First-principles data

[an optimally tuned hybrid with spin-orbit coupling] chalcopyrite CuBS2: theoretical bandgap energy = 2.89 eV [lab value: band gap = 3.61 eV (powder, UV-Vis diffuse reflectance)]